With r²SCAN, we obtain for the (110) facet of L21 Co2GaZr (t_film = 8.5 Å) an average DOS within approximately ±0.2 eV of the Fermi level of 0.545 states/eV per atom, a spin polarisation of the electronic states near the Fermi level of 7.15 % and a highest spin magnetic moment among all atomic sites of 0.932 μ_B.
With GGA-PBE, we obtain for the (001) facet of Ni4W [I4/m] (t_film = 3.6 Å) a surface energy of 2.62 J m-2.
With PET-MAD-S 1.6 (machine-learned potential), we obtain for Hf3TaTi4Si8 [Pm] a bulk elastic modulus of 146 GPa.
Calculations on CGe2Sn2 [Cm] with PET-MAD-S 1.6 (machine-learned potential) yield a bulk elastic modulus of 72 GPa.
Calculations on the (0001) surface of beta-Ge3N4 [P63/m] (6.2 Å film) with PBE+D3 (remark: doubtful: it includes the strain energy of another functional's geometry) yield a surface energy of 2.05 J m-2.
With GGA-PBEsol, we obtain for a 2D sheet of S2Ti [P-3m1] (1-layer-thick film) (remark: doubtful) an average DOS within approximately ±0.2 eV of the Fermi level of 0.165 states/eV per atom.
Calculations on Se [C2] with GGA-PBE (remark: doubtful) yield a V/N of 28.9 Å3/atom. Experimentally, Se (P21/c) has a volume of 28.47 Å³/atom (173 K, diffraction).
With GGA-PBE, we obtain for the (110) surface of NiAg3 [P4/mmm] (6.0 Å film) (remark: doubtful) an average DOS within approximately ±0.2 eV of the Fermi level of 0.740 states/eV per atom.
Calculations on the (100) surface of KAgSb2S4 [C2] (13.6 Å film) with r2SCANh yield a calculated Eg of 2.28 eV.
Calculations on Mo4Nb3 [C2/m] with GGA-PBEsol (remark: doubtful: it includes the strain energy of another functional's geometry) yield a formation energy per atom of -0.11 eV per atom.
Calculations on Al5Cu2Nb2Rh5 [P4mm] with SevenNet-0 (machine-learned potential) yield a C44 of 39.89 GPa and a highest zone-center phonon frequency of the computed cell of 337.3 1/cm.
Calculations on the (10-10) surface of Ta2NbC3 [P-3m1] (5.4 Å film) with GGA-PBEsol yield a mean nearest-neighbor separation of 2.039 Å, a vertical distance between the film's topmost and bottommost nuclei of 4.285 Å and a minimum distance between any two atoms of 2.008 Å.